First-principles data

[r2SCAN+rVV10] skippenite (Bi2Se2Te) in R-3m, sheet, 1 layer: ionization energy = 6.2 eV
[GGA-PBEsol] LiI in Fm-3m, no. 225, (110) facet, 4.3 Å thick layer: calculated smallest direct gap = 3.825 eV; vs lab value: bulk LiI (Fm-3m): optical gap 5.94 eV (lowest exciton peak)
[PET-MAD-S 1.6 (machine-learned potential)] TaGaC2 in R3m, no. 160: energy of formation = 0.2 eV/atom
[GGA-PBE] CaMgAsBr in Pmm2, S substituting for As, 1 in 8: substitution energy = -0.9 eV
[GGA-PBEsol] ordered Cd0.5Zn0.5O in P3m1, no. 156, Cu_Zn center, at a (0001) biaxial strain of -2.4% (ordered structure's axes), site fraction 1/9: lattice constant a = 3.292 Å, lattice constant c = 5.756 Å, mean distance from the doped site to its 4 nearest neighbours = 1.977 Å, change in volume per atom = -0.053 %
[r²SCAN] LuF3 in P-3m1, no. 164, (11-20) facet, 3.9 Å thick layer: calculated band gap = 7.3 eV
[PET-OMAD-S (machine-learned potential)] rock-salt HfC: volume = 12 Å³/atom
[MACE-MPA-0 (machine-learned potential)] WMo2Si6 in C222 (remark: without LO-TO splitting): top optical phonon = 427 cm-1
[GGA-PBEsol] Mg3STe2 in P-3m1, (11-20) surface, 10.0 Å film: ionization energy = 4.7 eV
[GGA-PBEsol] AgCl in P63mc, no. 186, (10-10) facet, 14.5 Å thick layer: ionization energy = 6.4 eV; vs lab value: AgCl (Fm-3m): ionisation energy 7.55 eV (UPS)
[PET-OMat-S (machine-learned potential)] zinc-blende BAs, neutral As_i center, supercell of 32 atoms, under arsenic-rich conditions: defect formation energy = 7.8 eV
[GGA-PBEsol] ordered Sc0.5In0.5N in P4/mmm, no. 123, (110) facet, 11.4 Å thick layer: electron affinity = 3.8 eV
[GGA-PBE] TaZrLi in P63/mmc, no. 194, (10-10) facet, 16.5 Å thick layer: surface energy = 1.3 J/m2
[GGA-PBE] InGa3N4 in P3m1, O substituting for N (site 4 of 4), 25% O: lattice constant a = 3.332 Å, lattice constant c = 11.12 Å, mean distance from the doped site to its 4 nearest neighbours = 2.130 Å, change in volume per atom = 4.275 %
[vdW-DF-cx] ordered MoSe0.5Te1.5 in P3m1, no. 156, neutral Se_Te center (site 1 of 3), 24-atom supercell, elemental reference states (remark: doubtful: it includes the strain energy of another functional's geometry): defect formation energy = -0.6 eV
[GGA-PBE] ordered Si0.75Ge0.25 in Imm2, no. 44, neutral Si_i center, supercell of 32 atoms, under silicon-rich conditions (remark: doubtful): defect formation energy = 2.9 eV
[GGA-PBEsol] sulvanite NbCu3Se4, Re_Nb center, sublattice concentration 1/4: substitution energy = 3.7 eV
[vdW-DF2] VTiO4 in Cmmm, no. 65, (010) facet, 6.6 Å thick layer: net moment = 0.2 μB/atom
[PBE+D3(BJ)] 2H-VS2, freestanding sheet, 3L: cleavage energy = 0.6 J/m2
[HSE] NaCl-type SnSe, (001) facet, 17.8 Å thick layer: ionization energy = 4.1 eV; vs lab value: SnSe (orthorhombic (GeS-type, Pnma)): ionisation energy 4.92 eV ((100) face, XPS secondary cut-off)
[GGA-PBE] Hf3ZrN4 in Pm-3m: density of states within about 0.4 eV of the Fermi level = 0.313 states/eV per atom, shear modulus (Hill average) = 157.8 GPa, Young's modulus (Hill average) = 395.3 GPa, elastic constant C11 = 586.9 GPa, elastic constant C12 = 106.1 GPa, elastic constant C44 = 118.3 GPa
[AM05] V2SnGeH2 in Pmm2: density of states within about 0.4 eV of the Fermi level = 0.619 states/eV per atom, energy of mixing from VSnH and VGeH in the P-6m2 structure = 33.86 meV/atom
[GGA-PBEsol] diopside (MgCaSi2O6), Bi_Mg center, sublattice concentration 1/4: lattice constant a = 9.838 Å, lattice constant b = 9.277 Å, lattice constant c = 5.364 Å, mean distance from the doped site to its 6 nearest neighbours = 2.401 Å, change in volume per atom = 6.679 %
[r2SCAN+D3(BJ)+SOC] orthorhombic SnAg3, (100) facet, 9.8 Å thick layer (remark: doubtful: it includes the strain energy of another functional's geometry): surface energy = 1.0 J/m2
[RPBE] FeCo2Ni2 in C2/m, (100) surface, 14.2 Å film: net moment = 1.5 μB/atom
[GGA-PBEsol] Co9Ag2Cu in Pm: volume = 12 Å³/atom
[GGA-PBE] BiLa4Sb in I4mm, no. 107: density of states within about 0.2 eV of the Fermi level = 1.375 states/eV per atom, shear modulus (Hill average) = 27.38 GPa, Young's modulus (Hill average) = 69.21 GPa, elastic constant C11 = 76.02 GPa, elastic constant C12 = 32.15 GPa, elastic constant C13 = 31.49 GPa
[GGA-PBEsol] TaW2 in Fmmm: density of states within about 0.2 eV of the Fermi level = 0.441 states/eV per atom, mean Fermi velocity = 7.834 10⁵ m/s
[LDA] ordered Cd0.2Zn0.8S in R3m, no. 160, (11-20) facet, 3.8 Å thick layer: ionization energy = 6.4 eV
[GGA-PBE] Ga6Te5Se, freestanding sheet (remark: doubtful: the cell and its end members may not have kept one structure): energy of mixing from GaSe and GaTe as such sheets = 5.270 meV/atom
[PBE+D3] Zn3Ba3AsPTeO14 in P3, no. 143: energy of formation = -2.0 eV/atom
[LAK] Li6Sb2Se3S3 in P1: hole mass (harmonic mean over directions) = 0.993 m_e